C4H9NO2S [No. 2] by r2SCAN+D3(BJ)-ATM => atomic volume 8.6 A^3/atom [observed: volume 8.86 Å³/atom (235 K, diffraction)]
SiSn [No. 82] by PET-OMAD-S (machine-learned potential) => atomic volume 26.5 A^3/atom